Simulation summary

r²SCAN predicts that a nanosheet of diphosphorus triselenide has an ionization energy of 5.62 eV.
PET-OMat-S (machine-learned potential) gives Ge2 Ir1 Ni3 Si2 (space group No. 6) (+1.5% biaxial strain parallel to (100)) a volume per atom of 13.8 A^3/atom.
vdW-DF-cx predicts that Pb1 Sn1 Te2 (space group No. 123) (+2.4% uniaxial deformation along [001]) has a volume per atom of 34.2 A^3/atom.
HSE06 gives B3 O6 Sc1 (space group No. 5) a calculated smallest direct gap of 6.461 eV.
PBEsol predicts that Ge1 O6 Si2 (space group No. 21) (+1.5% biaxial strain parallel to (100)) (remark: doubtful) has a smallest first-neighbour distance of germanium of 1.754 angstrom and a maximum first-shell bond length around germanium of 1.754 angstrom.
rigid-ion Morse (force field) predicts that Ca1 O6 Sr1 Ti2 (space group No. 121) (-1% uniaxial deformation along [110]) has a ΔE vs. the undeformed cell of 0.694 meV/atom and a uniaxial normal stress (compression negative) of -1.934 GPa.
PBE0@PBE gives a nanosheet of ordered SnS0.5Se0.5 (at the lattice parameters of Ge2SSe) an ionization energy of 4.81 eV.
PET-OMat-S (machine-learned potential) predicts that NiAs-type manganese(II) selenide (-2% biaxial strain parallel to (0001)) (remark: without LO-TO splitting) has a highest phonon wavenumber at q = 0 (without LO–TO splitting) of 192 1/cm.
PBE gives Mg1 S2 (space group No. 166) (C2/m before relaxation) an enthalpy of formation of -0.84 eV atom⁻¹.
HSE06+D3(BJ) gives stannite CuZn2GaS4 (-1% uniaxial deformation along [001]) a calculated bandgap energy of 2.67 eV.
WC predicts that Mg1 W1 (space group No. 65) ((010) in-plane biaxial strain of -3%, no out-of-plane cell relaxation) has an average DOS within approximately ±0.2 eV of the Fermi level of 0.528 states/eV per atom.
GLLB-SC predicts that S5 Se1 Zn6 (space group No. 156) has a me* of 0.19 m_0.
vdW-DF-C09 predicts that Au1 Ga1 Hf1 (space group No. 187) ((0001) in-plane biaxial strain of +4.5%, no out-of-plane cell relaxation) has a calculated bandgap energy of 0.00 eV.
PBEsol+D3(BJ) gives ordered In0.5Ga0.5Te (space group No. 160) an enthalpy of formation of -0.22 eV atom⁻¹.
PBE gives Ca1 In10 Rh2 Zr1 (space group No. 47) an average DOS within approximately ±0.4 eV of the Fermi level of 0.418 states/eV per atom.
PET-OMat-S (machine-learned potential) gives KCaCO3F (space group P-6m2) (-1.2% biaxial strain in the (0001) plane) a volume per atom of 14.6 A^3/atom. In the lab, unstrained KCaCO3F (P-6m2) shows a volume of 14.34 Å³/atom (295 K, diffraction).
PBE predicts that Mg2Zn2S3Se (space group Amm2) (+2% biaxial strain in the (100) plane, other dimensions held) has a ⟨dNN⟩ of 2.445 angstrom, a smallest first-neighbour distance of sulfur of 2.412 angstrom and a maximum first-shell bond length around sulfur of 2.522 angstrom.
LDA gives Au1 Cu2 Sn1 (space group No. 187) a volume per atom of 16.7 A^3/atom.
PBE predicts that GaAl2P2As (space group Imm2) (remark: without LO-TO splitting) has a highest phonon wavenumber at q = 0 (without LO–TO splitting) of 425 1/cm.
PBE gives Co3 Cu1 Ga1 (space group No. 198) an enthalpy of formation of 0.10 eV atom⁻¹.
WC gives Cu2SnS3 (space group Cc) (-1.2% biaxial strain in the (001) plane) a volume per atom of 19.6 A^3/atom. When unstrained Cu2SnS3 (Cc) is measured, the volume is 20.11 Å³/atom (diffraction).
PBE gives Ca1 Mg2 Sb2 (space group No. 164) (+2.4% uniaxial deformation along [1-100]) (remark: without LO-TO splitting) a highest phonon wavenumber at q = 0 (without LO–TO splitting) of 238 1/cm.
rigid-ion Morse (force field) gives MgZnGe2O6 (space group R3) an elastic constant C44 of 59.97 GPa, a Poisson's ratio (Hill) of 0.295, a longitudinal acoustic velocity (polycrystalline average) of 7.433 km/s, a transverse sound velocity vt of the polycrystalline aggregate of 4.004 km/s and a Debye characteristic temperature from elastic data of 621.4 K.
rev-vdW-DF2 gives C4 Ge1 Si4 Sn1 (space group No. 156) a unit-cell parameter a of 3.092 angstrom, a cell parameter along the c axis of 16.20 angstrom, a mass per unit volume of 4.355 g/cm^3, a ⟨dNN⟩ of 1.986 angstrom, a smallest first-neighbour distance of germanium of 2.501 angstrom and a maximum first-shell bond length around germanium of 2.501 angstrom.
PBE gives pre-perovskite PbTiO3 (space group I4/m) (+0.75% biaxial strain in the (001) plane) a ΔE vs. the undeformed cell of 0.395 meV/atom and a ⟨σ∥⟩ (tension positive) of 0.562 GPa.
PBE predicts that Al2 C4 Mo3 Ti3 (space group No. 156) (-2% biaxial strain parallel to (10-10)) has an average DOS within approximately ±0.4 eV of the Fermi level of 0.426 states/eV per atom, a ΔE vs. the undeformed cell of 12.67 meV/atom and a ⟨σ∥⟩ (tension positive) of -8.260 GPa.
r²SCAN gives Co2 Si2 Ti1 V1 (space group No. 31) a volume per atom of 12.3 A^3/atom.
optB88-vdW gives a nanosheet of Se1 Sn1 Te1 (remark: doubtful) a vacuum work function of 5.49 eV.
PW91 gives Hg4 S2 Se1 Te1 (space group No. 156) (P3m1 ordered phase, 40% dissimilar pairs) a calculated bandgap energy of 0.00 eV.
PBE+U gives F6 K1 Mn1 Rb2 (space group No. 139) an enthalpy of formation of -2.99 eV atom⁻¹.
PBEsol gives Cu2 La1 (space group No. 191) (under 4.5 GPa) a resistivity–mean free path product in the basal plane of 9.301 10⁻¹⁶ Ω m² and a (ρλ)_c of 14.71 10⁻¹⁶ Ω m².
HSE06 predicts that a sheet of In2SeS (remark: doubtful) has a conduction band minimum below the vacuum level of 3.90 eV.